Simulation summary

When NaKO (space group F-43m) (pressurized to 15 GPa) is calculated with GW (G0W0 from PBE), the calculated energy band gap is 4.24 eV.

When Al7PAs6 (space group Imm2) is calculated with r2SCAN meta-GGA, the calculated energy band gap is 1.80 eV.

When ordered W0.25Mo0.75Se2 (space group Pmm2) (-1.5% (010) biaxial strain) is calculated with HSE06@PBE, the calculated energy band gap is 1.39 eV.

We ran rev-vdW-DF2 on HfSi3O8 (space group P2/m) and found that its calculated energy band gap is 1.80 eV.

When In2PAs (space group P3m1) (+3% biaxial strain in the (0001) plane) is calculated with HSEsol, the calculated energy band gap is 0.34 eV.

When a two-dimensional structure of TiS2 (using the SnS2 cell parameters) is calculated with HSE06 hybrid DFT, the calculated energy band gap is 1.50 eV.

When ordered InAs0.8Sb0.2 (space group I-4m2) ([100], [001] shear strain component = +0.75%) is calculated with DFT-LDA, the calculated energy band gap is 0.00 eV.

We ran DFT (PBE) on WTa3 (space group P4/mmm) and found that its calculated energy band gap is 0.00 eV.

In experiments on Sn3N4 (γ, spinel, Fd-3m), the band gap is 1.6 eV (direct, approximate). When β-Sn3N4 (space group P6_3/m) is calculated with r2SCAN meta-GGA (remark: doubtful), the calculated energy band gap is 0.54 eV.

In experiments on unstrained AlP (zincblende, F-43m), the band gap is 2.45 eV (298 K, indirect). We ran GW (G0W0 from PBE) on zinc-blende AlP (space group F-43m) (+3.6% uniaxial strain along [110], other dimensions held) and found that its calculated energy band gap is 2.18 eV.

We ran DFT-LDA on AlGaBN3 (space group Cm) and found that its calculated energy band gap is 1.42 eV.

We ran r2SCAN meta-GGA on L11 NiCu (space group R-3m) (-3.6% biaxial strain in the (0001) plane) and found that its calculated energy band gap is 0.00 eV.

When ZrTe2 (space group P-3m1) (under biaxial strain of +2.25% in the (0001) plane, other dimensions fixed) is calculated with optB88-vdW, the calculated energy band gap is 0.00 eV.

Experimentally, MgGeN2 (Pna21) has a band gap of 4.28 eV (film, optical transmittance). When orthorhombic MgGeN2 (space group Pna2_1) (+3% (001) biaxial strain) is calculated with DFT-LDA, the calculated energy band gap is 2.33 eV.

Experimentally, unstrained SnS1.25Se0.75 (alloy, P-3m1) has an optical gap of 1.71 eV (300 K, piezoreflectance). We ran DFT-LDA on Sn4S5Se3 (space group P3m1) (-3% biaxial strain in the (0001) plane) and found that its calculated energy band gap is 0.00 eV.

When InAlPAs (space group Pmm2) is calculated with HSE06 hybrid DFT, the calculated energy band gap is 1.76 eV.